First-principles data

Formula	Symmetry	Case	Functional	Remark	Result	observed
trigonal Cs<sub>3</sub>Bi<sub>2</sub>Br<sub>9</sub>	P-3m1	on the r2SCAN+rVV10 structure	CAM-B3LYP	-	calculated band-gap energy 5.60 eV	optical gap = 2.58 eV (layered vacancy-ordered triple perovskite, powder, 300 K, diffuse reflectance)
ordered chalcopyrite ZnSnP<sub>2</sub>	-	-	RPBE	-	formation energy from the elements -0.21 eV per atom	formation enthalpy = -0.224 eV/atom
galena (PbS)	Fm-3m	-	BEEF-vdW	-	elastic stiffness coefficient c<sub>33</sub> 118 GPa; elastic stiffness coefficient c<sub>44</sub> 19.7 GPa; elastic stiffness coefficient c<sub>66</sub> 19.7 GPa	C44 = 25 GPa (galena, single crystal, 298 K)
Zr<sub>2</sub>InC MAX phase	P6<sub>3</sub>/mmc	-	rev-vdW-DF2	-	K<sub>0</sub> 124 GPa	bulk modulus = 127 GPa (211 MAX phase, hexagonal, powder, high-pressure XRD in DAC)
marcasite-type RuAs<sub>2</sub>	Pnnm	on the r2SCAN structure	r²SCANh	-	calculated minimum direct energy gap 1.50 eV	-
hexagonal PtSn	-	-	vdW-DF3-opt2	-	formation energy from the elements -0.56 eV per atom	formation enthalpy = -0.607 eV per atom (give or take 0.022, at 298 K, by direct calorimetry)
spinel HgIn<sub>2</sub>S<sub>4</sub>	-	-	r²SCAN, corrected for spin-orbit coupling	-	formation energy from the elements -0.65 eV per atom	-
B2 CsI	-	-	PBE	of the electrons alone, at long wavelengths	index of refraction 1.79; refractive index anisotropy (Δn) 0.000	refractive index = 1.75 (infrared window material)
perovskite KCuF3	I4/mcm	-	PBE	the highest of several in any direction	LO phonon frequency at Γ 476 cm^-1	-
rhombohedral NaInO<sub>2</sub>	R-3m	on the r2SCAN structure	DD-r²SCANH with spin-orbit coupling	-	calculated minimum direct energy gap 5.03 eV	band gap = 3.9 eV (powder)
tetragonal Li<sub>2</sub>PbGeS<sub>4</sub>	I-42m	-	HSE06	-	mean atomic volume 20.8 Å3/atom	-
monoclinic ICl	P2<sub>1</sub>/c	-	rev-vdW-DF2	-	lattice parameter a 11.766 angstrom; unit cell dimension b 4.310 angstrom; c lattice constant 11.828 angstrom; lattice parameter β 116.90 degrees	-
cubic Er<sub>3</sub>Al<sub>5</sub>O<sub>12</sub>	Ia-3d	-	HSE06	-	Debye temperature T<sub>D</sub> 637 K	Debye temperature = 630 K
VOCl	Pmmn	-	r2SCAN	-	mean atomic volume 16.9 Å3/atom	volume = 16.44 Å³/atom (diffraction)
scheelite-type CaMoO<sub>4</sub>	I4<sub>1</sub>/a	-	BEEF-vdW	without LO-TO splitting	highest optical phonon frequency at Γ 854 cm^-1	highest zone-centre phonon = 877 cm⁻¹ (Raman spectroscopy)
α-TiPd	-	-	r²SCAN-L	-	magnetic moment 0.00 Bohr magnetons per atom	-